Computed values

MACE-MPA-0 (machine-learned potential) run on double perovskite AgCs2F6In (Fm-3m), -3% strain applied along the [001] axis finished: V/N = 19.8 Å^3/atom
PBE+D3(BJ) run on tetragonal bismuth chloride oxide (P4/nmm), -2% strain applied along the [001] axis finished: lowest zone-center optical phonon frequency (negative if imaginary) = 70.55 cm-1, average high-frequency dielectric constant = 6.264, zero-frequency electronic refractive index (directional average) = 2.503, birefringence Δn (ne − no) = -0.243 [experiment: unstrained BiOCl (bismoclite, P4/nmm): size of the birefringence = 0.03 (at 589 nm); unstrained BiOCl (tetragonal, E0_1 type, P4/nmm): refractive index = 2.15 (at 589 nm)]
GGA-PBEsol run on tetragonal Fe2TiV (P4/mmm), under biaxial strain of +1% in the (001) plane finished: length of lattice vector a = 2.893 Å, lattice constant c = 5.732 Å, D_calc = 7.284 g/cm^3, average nearest-neighbor distance ⟨dNN⟩ = 2.483 Å, minimum first-shell coordination distance d_min of Fe = 2.467 Å, distance from iron to the furthest atom in its first coordination sphere = 2.976 Å
HSE06@PBE run on orthorhombic indium niobate (InNbO4) (Cmmm), under biaxial strain of +2% in the (001) plane finished: calculated direct gap Eg,dir = 3.894 eV
GW (G₀W₀@PBEsol) run on InGaAlP3 (P3m1) finished: calculated direct gap Eg,dir = 1.661 eV
DFT-LDA run on trippkeite copper(II) metaarsenite (remark: doubtful: the run may have ended in a false, metastable or unconverged electronic or spin state) finished: maximum local spin moment = 0.000 μB
GGA-PBEsol run on nickel(II) selenide (NiSe), two-dimensional (2D) nanosheet, ε_biax = +2% in plane finished: work function φ = 4.57 eV
GGA-PBEsol run on cubic Mg4N4Re (P-43m), under biaxial strain of +3% in the (001) plane finished: V/N = 13.0 Å^3/atom
GGA-PBE run on rock-salt hafnium mononitride (Fm-3m), pressurized to 3 GPa finished: length of lattice vector a = 4.527 Å, D_calc = 13.78 g/cm^3, average nearest-neighbor distance ⟨dNN⟩ = 2.263 Å, minimum first-shell coordination distance d_min of N = 2.263 Å, distance from nitrogen to the furthest atom in its first coordination sphere = 2.263 Å, dilatation ΔV/V = -1.094 % [experiment: HfN (Fm-3m) at ambient pressure: density = 13.8 g/cm³; HfN (cubic, Fm-3m) at ambient pressure: a = 4.512 Å (298 K, X-ray diffraction)]
GGA-PBE run on orthorhombic calcium chloride (Pnnm) finished: average high-frequency dielectric constant = 2.810, zero-frequency electronic refractive index (directional average) = 1.676 [experiment: refractive index = 1.605 (hydrophilite, at 589 nm)]
GGA-PBE run on defect chalcopyrite manganese thiogallate finished: V/N = 22.5 Å^3/atom [experiment: MnGa2S4 (C2/c): volume = 20.77 Å³/atom (diffraction)]
AM05 run on corundum-type gallium(III) oxide, +2% strain along the [0001] axis, no transverse cell relaxation finished: hole eff. mass (directional harmonic avg.) = 1.315 m₀